Simulation summary

We ran AM05 on Sc2AgLiS4 (I-4) and found that its hole mass (harmonic mean over directions) is 2.079 m_e.
When InAlBi2 (I-42d) is calculated with PET-MAD-S 1.6 (machine-learned potential), the shear modulus (Hill average) is 21.63 GPa, the Young's modulus (Hill average) is 55.22 GPa, the elastic constant C11 is 59.74 GPa, the elastic constant C12 is 31.65 GPa, the elastic constant C13 is 31.55 GPa and the elastic constant C33 is 61.38 GPa.
We ran HISS on Al4ZnAs4S (R3m) (+2.4% isotropic strain within the (0001) plane) and found that its computed band gap is 2.54 eV.
In the lab, AlNiCoMn (alloy, Pm-3m) shows a saturation moment per atom of 1.225 μB (magnetometry). When LiMgPdSn-type AlNiCoMn is calculated with LDA+SOC, the net magnetic moment is 1.14 μB per atom.